Calculated properties

With DFT-PBEsol, we obtain for TaV2Ru (F-43m) a bulk resistivity at room temperature of 9.0 uOhm cm. With DFT-r2SCAN, we obtain for TaMo2SiC4 (P3m1) a bulk resistivity at room temperature of 49.0 uOhm cm. Calculations on ordered Ta0.5Nb0.5B2 (Pmma) (2/2 SL) with DFT-PBEsol yield a bulk resistivity at room temperature of 9.6 uOhm cm. With DFT-r2SCAN, we obtain for Au2In3Ag (R3m) a bulk resistivity at room temperature of 8.7 uOhm cm. Calculations on MoCuAl (Imma) with DFT-r2SCAN yield a bulk resistivity at room temperature of 37.0 uOhm cm. Calculations on ordered Nb2.5Ta0.5Ir (P-4m2) with DFT-r2SCAN yield a bulk resistivity at room temperature of 27.1 uOhm cm. Calculations on ScZnGa5 (P4/mmm) (on the lattice of YZnGa5) with DFT-PBEsol yield a bulk resistivity at room temperature of 26.5 uOhm cm. With DFT-PBEsol, we obtain for ordered W0.8Mo0.2 (C2/m) a bulk resistivity at room temperature of 5.4 uOhm cm. Calculations on rock-salt zirconium mononitride (Fm-3m) with DFT-PBEsol yield a bulk resistivity at room temperature of 11.2 uOhm cm. As measured, it has a resistivity of 21 μΩ cm (fcc). With DFT-r2SCAN, we obtain for PtNiSi (P3m1) a bulk resistivity at room temperature of 10.6 uOhm cm. Experimentally, PtNiSi (P-62m) has a resistivity of 273 μΩ cm (polycrystal, 300 K, four-probe). With DFT-r2SCAN, we obtain for ZrPd2Ag (I4/mmm) a bulk resistivity at room temperature of 10.6 uOhm cm. Calculations on Sc3Ru2Ga (P4/mmm) with DFT-PBEsol yield a bulk resistivity at room temperature of 10.0 uOhm cm. Calculations on Ti3Al (trititanium aluminide) (Pmmn) with DFT-r2SCAN yield a bulk resistivity at room temperature of 76.0 uOhm cm. As measured, Ti3Al (P63/mmc) has a resistivity of 210 μΩ cm. With DFT-PBEsol, we obtain for TaPtCu (P-6m2) (remark: doubtful) a bulk resistivity at room temperature of 20.5 uOhm cm. Calculations on LaCuP (I4_1md) (in the unit cell of LaRhP) with DFT-PBEsol yield a bulk resistivity at room temperature of 73.5 uOhm cm. With DFT-PBEsol, we obtain for TiNi2Ga (P4/mmm) a bulk resistivity at room temperature of 78.6 uOhm cm. Calculations on CaY2Au3 (P4/mmm) with DFT-r2SCAN yield a bulk resistivity at room temperature of 20.9 uOhm cm. Calculations on V6CO2 (P-31m) with DFT-PBEsol yield a bulk resistivity at room temperature of 49.8 uOhm cm. Calculations on MoNi2Ru (P4/mmm) with DFT-PBEsol yield a bulk resistivity at room temperature of 22.0 uOhm cm. Calculations on CdAu5Al (P4/mmm) with DFT-PBEsol yield a bulk resistivity at room temperature of 8.7 uOhm cm. Calculations on Ta2Ru2CN (Pm) with DFT-PBEsol yield a bulk resistivity at room temperature of 111.6 uOhm cm. With DFT-PBEsol, we obtain for BaZnGa (P4/nmm) a bulk resistivity at room temperature of 73.7 uOhm cm. With DFT-PBEsol, we obtain for NbNi2Si2 (P4/mbm) a bulk resistivity at room temperature of 32.0 uOhm cm. With DFT-PBEsol, we obtain for TaZrVN3 (P-6) (on the lattice of TaNbVN3) a bulk resistivity at room temperature of 39.4 uOhm cm. With DFT-r2SCAN, we obtain for Zr2GaSb3 (P-4m2) a bulk resistivity at room temperature of 31.4 uOhm cm. With DFT-PBEsol, we obtain for Ti2TaAl3 (Pmmm) a bulk resistivity at room temperature of 22.8 uOhm cm. With DFT-r2SCAN, we obtain for Y3InN (Pm-3m) (+2.25% (001) biaxial strain) a bulk resistivity at room temperature of 28.3 uOhm cm. Calculations on TiW2N3 (Cm) with DFT-r2SCAN yield a bulk resistivity at room temperature of 26.5 uOhm cm. Calculations on Ti4CN2O (P2/m) with DFT-PBEsol yield a bulk resistivity at room temperature of 17.5 uOhm cm. Calculations on IrRh2Al3 (Cmmm) with DFT-r2SCAN yield a bulk resistivity at room temperature of 4.6 uOhm cm. Calculations on CaMgAu2Si (I-4m2) with DFT-PBEsol yield a bulk resistivity at room temperature of 27.2 uOhm cm. With DFT-PBEsol, we obtain for Rh2ZnSi (P4/mmm) (in the unit cell of Rh2ZnAl) a bulk resistivity at room temperature of 16.7 uOhm cm.